With PBEsol, we obtain for orthorhombic Cs2O in Pnnm a computed band gap of 0.99 eV. Experiment gives Cs2O (R-3m) a band gap of 2.0 eV. Calculations on monoclinic UIr in P21/c (uniaxial [010] strain of +1.5%) with PBEsol yield a computed band gap of 0.00 eV. Experiment gives unstrained UIr (P21/c) a band gap of 0 eV (a metal, no gap). With PBEsol, we obtain for SrAu3Ga2 in P6/mmm a computed band gap of 0.00 eV. With PBEsol, we obtain for rhombohedral BiGaTe3 in R3m a computed band gap of 0.00 eV. Calculations on orthorhombic Ag2S3 in Immm with HSE06 yield a computed band gap of 0.00 eV. With HSE06, we obtain for Cs3Ag3As2 in R-3m a computed band gap of 2.03 eV. With HSE06+D3, we obtain for rhombohedral C4F6 in R-3m (external pressure of 4.5 GPa) a computed band gap of 7.43 eV. Calculations on InGa4Al2Sb7 in R3m with HSE06 yield a computed band gap of 0.62 eV. Calculations on hexagonal Ti6Ge2Ta in P-62m with HISS+SOC yield a computed band gap of 0.00 eV. Calculations on Zr2CuAsP in P3m1 (at 10 GPa) with AM05 yield a computed band gap of 0.00 eV. Calculations on tetragonal Sc5Pt4Li in P4/mmm with LDA yield a computed band gap of 0.00 eV. With GFN1-xTB (tight binding), we obtain for trigonal W3MoS7Te in P3m1 (remark: doubtful: it relaxed to a cell whose proportions differ from the given one's by over 8%) a computed band gap of 0.90 eV. With HSE06, we obtain for trigonal Zn6N in P-31m a computed band gap of 0.00 eV. With N12-SX, we obtain for triclinic C6H8B2O4 in P-1 ((010)-plane biaxial strain: -1.2%) a computed band gap of 4.31 eV. With HSE06+D3, we obtain for monoclinic GeF4 in C2/c ((010) biaxial strain, ε_∥ = +3%, ε_⊥ = 0) a computed band gap of 8.36 eV. Calculations on orthorhombic MgZn2Te3 in Imm2 with HSE06 yield a computed band gap of 2.58 eV.